| crystal | space group | system | experiment | functional | remark | result |
|---|---|---|---|---|---|---|
| FeMn<sub>2</sub>CoAl<sub>2</sub> | I4/mmm, no. 139 | - | - | DFT-PBEsol | - | energy of mixing from FeCo3Al2 and FeMn3Al2 in the P4/mmm structure 23.38 meV/atom; Poisson's ratio (Hill average) 0.253; longitudinal speed of sound in a polycrystal 6.990 km/s; transverse speed of sound in a polycrystal 4.019 km/s; elastic Debye temperature 587.0 K |
| CsTaOBrCl<sub>3</sub> | P1, no. 1 | - | - | DFT-PBEsol | - | volume 28.5 Å³/atom |
| HgZn<sub>4</sub>Se<sub>4</sub>Te | Imm2, no. 44 | - | - | PET-MAD-S 1.6 (machine-learned potential) | without LO-TO splitting | highest zone-center phonon frequency 226 cm-1 |
| magnesium tin nitride | P3m1, no. 156 | - | MgSnN2 (alloy, Fm-3m): band gap = 2.3 eV | TASK | - | calculated band gap 0.47 eV |
| SrZnCdGeSi | C2 | - | - | hybrid DFT (HSE06) | - | calculated band gap 0.00 eV |
| TiSnPtS<sub>6</sub> | P3m1, no. 156 | - | - | DFT (r2SCAN) | - | hole mass (harmonic mean over directions) 1.456 m_e |
| Nb<sub>2</sub>WMo | Fm-3m, no. 225 | - | - | optB86b-vdW | without LO-TO splitting | highest zone-center phonon frequency 247 cm-1 |
| WRu<sub>2</sub>Ni | P4/mmm, no. 123 | - | - | DFT-PBEsol | - | density of states within about 0.2 eV of the Fermi level 0.595 states/eV per atom; mean Fermi velocity 4.542 10⁵ m/s |
| Au<sub>2</sub>In<sub>2</sub>Sb | P-3m1, no. 164 | -4.5% uniaxial strain along [11-20] | - | MS-B86bl | - | density of states within about 0.2 eV of the Fermi level 0.386 states/eV per atom |
| CsKGe2F6 | Pm | - | - | DFT-PBEsol | - | static dielectric constant 8.9 |
| Ti<sub>2</sub>VC<sub>3</sub> | P4/mmm, no. 123 | - | - | hybrid DFT (HSE06) | - | density of states within about 0.4 eV of the Fermi level 0.252 states/eV per atom |
| AlBAsSb | Pmm2, no. 25 | +4.5% uniaxial strain along [001], other dimensions held | - | BEEF-vdW | - | density of states within about 0.2 eV of the Fermi level 0.090 states/eV per atom; energy relative to the unstrained cell 18.40 meV/atom; uniaxial stress, positive in tension 5.947 GPa |